wurtzite ZnTe(112̄0) slab | r²SCAN | surface energy γ 0.3 J m-2; vs measured: ZnTe (F-43m): surface energy 0.56 J/m² ((110) face, fracture energy, fracture experiments)
alpha-BaSn(PO₄)₂ | r²SCAN | cell volume per atom 14 Å3/atom; vs measured: volume 14.13 Å³/atom (293 K, diffraction)